First-principles data

We ran Stillinger-Weber (force field) on a sheet of W2SeTe3 (+3% uniaxial strain in its plane, at right angles to a shortest lattice vector, other dimensions held) and found that its strain energy is 9.190 meV/atom and its uniaxial membrane stress (negative in compression) is 2.728 N/m.
When a freestanding sheet of SnPtS2Se2 (ε_biax = -1.2% in plane) is calculated with rVV10 (remark: doubtful: it includes the strain energy of another functional's geometry), the strain energy is 7.482 meV/atom.
We ran revPBE on TiVO4 (space group C2/c) and found that its calculated energy band gap is 0.00 eV.
We ran DFT (PBEsol) on NaMoO2 (space group R-3m) (biaxially strained by +2.4% in the (0001) plane, cell otherwise fixed) and found that its mean nearest-neighbor separation is 2.187 Å, its shortest O–neighbor distance in the first coordination shell is 2.140 Å and its largest O–ligand distance in the first coordination shell is 2.327 Å.
When cubic KNbO3 ((001) in-plane biaxial strain of +1%) is calculated with GW (G₀W₀@LDA), the calculated energy band gap is 2.51 eV.
We ran HSE06+D3(BJ) on a freestanding sheet of ZnIn2O4 and found that its calculated energy band gap is 0.00 eV.
When KCs3BrICl2 (space group P4/mmm) (+1.5% shear strain between [001] and [100]) is calculated with DFT-LDA, the harmonic mean of the directional hole effective masses is 0.887 m0, the strain energy is 0.115 meV/atom and the shearing stress is 0.058 GPa.
When ordered Zr1.5Hf1.5N4 (space group R-3m) is calculated with PET-OMat-S (machine-learned potential), the atomic volume is 13.5 Å³ per atom.
When VSn2S3Se3 (space group P3m1) is calculated with revPBE, the density of electronic states g(E) within roughly 0.2 eV on either side of the Fermi level is 0.366 states/eV per atom, the spin polarisation in the vicinity of the Fermi level is 80.00 % and the max. atomic spin moment ms is 1.311 Bohr magnetons.
We ran DFT (PBEsol) on BaAg2S2 (space group P-3m1) and found that its atomic volume is 23.0 Å³ per atom. As measured, BaAg2S2 (P-3m1) has a volume of 23.97 Å³/atom (diffraction).
When ordered In0.25Sc0.25Al0.5N (space group Cm) is calculated with DFT (PBEsol), the D_calc is 4.461 g cm⁻³, the mean nearest-neighbor separation is 1.944 Å, the lattice parameter along the a axis is 12.17 Å, the unit-cell edge length b is 3.295 Å, the unit-cell edge length c is 5.652 Å and the angle between the a and c axes of the conventional cell is 117.6 deg.
We ran r2SCAN meta-GGA on Ca7La (space group P-6m2) and found that its density of electronic states g(E) within roughly 0.2 eV on either side of the Fermi level is 1.439 states/eV per atom.
When Nb4VSe8 (space group P6_3/mmc) (at a pressure of 2 GPa) is calculated with DFT (PBEsol), the atomic volume is 19.2 Å³ per atom.
When Sb2Se2Te (space group R3m) ((0001) in-plane biaxial strain of -1%) is calculated with PBE+D3(BJ), the atomic volume is 27.6 Å³ per atom. Experiment gives unstrained Sb2Se2Te (R3m) a volume of 28.79 Å³/atom (diffraction).
When PdFe2 (space group P-3m1) is calculated with DFT (PBE), the density of electronic states g(E) within roughly 0.2 eV on either side of the Fermi level is 1.126 states/eV per atom, the mean Fermi speed is 2.585 10⁵ m/s, the spin polarisation in the vicinity of the Fermi level is -73.77 % and the max. atomic spin moment ms is 2.851 Bohr magnetons.
When LaTaO4 (space group P-4m2) is calculated with MACE-MPA-0 (machine-learned potential), the atomic volume is 12.6 Å³ per atom. In the lab, LaTaO4 (Cmc21) shows a volume of 13.70 Å³/atom (diffraction).
When TaAsF (space group P3m1) is calculated with PBE+D3(BJ), the enthalpy of formation is -1.01 eV atom⁻¹.
When C14 TiZn2 (space group P63/mmc) (+1.5% biaxial strain in the (0001) plane) is calculated with optB86b-vdW, the calculated energy band gap is 0.00 eV.
When MgBe4Au3 (space group R3) is calculated with DFT (PBEsol), the density of electronic states g(E) within roughly 0.2 eV on either side of the Fermi level is 0.193 states/eV per atom.
When GeHfCSn (space group Pmm2) is calculated with DFT (PBE), the D_calc is 7.502 g cm⁻³, the mean nearest-neighbor separation is 2.305 Å, the lattice parameter along the a axis is 3.427 Å, the unit-cell edge length b is 3.660 Å, the unit-cell edge length c is 6.740 Å and the mean Hf-site bond distance (CN = 2) is 2.155 Å.
When trigonal LiNbO3 (uniaxial ε_[0001] = +1.6%, ε⊥ = 0) is calculated with DFT (PBEsol), the lowest optical-branch frequency at the BZ center (negative for an imaginary mode) is 147.6 cm-1, the average ε∞ is 5.408, the direction-averaged n(0) is 2.326 and the ne − no is -0.032. Experimentally, unstrained LiNbO3 (R3c) has an electronic permittivity of 4.5 (single crystal, at 1060 nm, square of refractive index at 1.06 um), a refractive index of 2.2 (at 1550 nm) and a size of the birefringence of 0.09 (single crystal, at 589 nm).
We ran PET-MAD-S 1.6 (machine-learned potential) on ordered Mg0.2Zn0.8S0.8Se0.2 (space group R3m) and found that its atomic volume is 20.8 Å³ per atom.
When KTi2CP (space group P4mm) is calculated with PET-MAD-S 1.6 (machine-learned potential), the atomic volume is 22.0 Å³ per atom.
When ZrGeO4 (space group Cmmm) is calculated with HSE03, the calculated energy band gap is 2.67 eV.
When delafossite PdCrO2 is calculated with DFT-LDA (remark: not the ground state), the net magnetization is 0.68 μ_B/atom.
We ran CHGNet 0.3.0 (machine-learned potential) on Ti4C3N (space group R-3m) ((0001) in-plane biaxial strain of -2.4%) and found that its strain energy is 14.30 meV/atom and its mean biaxial stress (tension positive) is -9.985 GPa.
When ordered Ta0.5Nb0.5As0.5P0.5 (space group Imm2) (uniaxial ε_[100] = +2%, ε⊥ = 0) is calculated with DFT (PBE) (remark: doubtful), the density of electronic states g(E) within roughly 0.2 eV on either side of the Fermi level is 0.153 states/eV per atom.
When InSb (space group Pmmn) (-2% strain applied along the [010] axis) is calculated with PET-OMAD-S (machine-learned potential), the atomic volume is 26.3 Å³ per atom. Experimentally, unstrained InSb (F-43m) has a volume of 33.85 Å³/atom (diffraction).
We ran WC on Co3PdB2 (space group Fmm2) (+3% strain applied along the [001] axis) and found that its density of electronic states g(E) within roughly 0.2 eV on either side of the Fermi level is 1.178 states/eV per atom, its spin polarisation in the vicinity of the Fermi level is -54.40 % and its max. atomic spin moment ms is 0.966 Bohr magnetons.
When Bi2RuLaO6 (space group R3) is calculated with DFT (PBEsol), the net magnetization is 0.10 μ_B/atom.
When MgZn2O3 (space group Imm2) is calculated with DFT (PBEsol), the atomic volume is 11.8 Å³ per atom.
When β-K2CO3 (space group C2/c) is calculated with r2SCAN meta-GGA, the relative energy E_rel (reference: P63/mmc structure) is -12.75 meV/atom.